Calculated properties

Task: estimate the AM05 result for RhAuSn2 in P-3m1 (on the lattice of NiAuSn2).
Answer: density of states within about 0.2 eV of the Fermi energy 0.399 states/eV per atom and ⟨vF⟩ 8.936 10⁵ m/s

Q: What does revTPSS give for Mg3ZnO4 in No. 187?
A: The ΔHf is -2.37 eV/atom.

Task: estimate the PET-MAD-S 1.6 (machine-learned potential) result for LaB2C2 in No. 140.
Answer: V/N 11.6 Å3/atom
Measurements on LaB2C2 (P4/mbm) find a volume of 11.55 Å³/atom (diffraction).

Q: What does PBEsol give for Ni6HfAl in P-6m2?
A: The ΔHf is -0.43 eV/atom.

Task: estimate the PBE0+SOC result for Cd3Zn2S4Se in R3m.
Answer: V/N 23.8 Å3/atom

Q: What does optB88-vdW give for Pt2Si in I4/mmm?
A: The density of states within about 0.2 eV of the Fermi energy is 0.246 states/eV per atom and the ⟨vF⟩ is 10.94 10⁵ m/s.

Task: estimate the WC result for K4HgSb2 in No. 166 (remark: doubtful: it includes the strain energy of another functional's geometry).
Answer: ΔHf -0.43 eV/atom

Task: estimate the PBEsol result for CuPSe in No. 31.
Answer: density of states within about 0.2 eV of the Fermi energy 0.453 states/eV per atom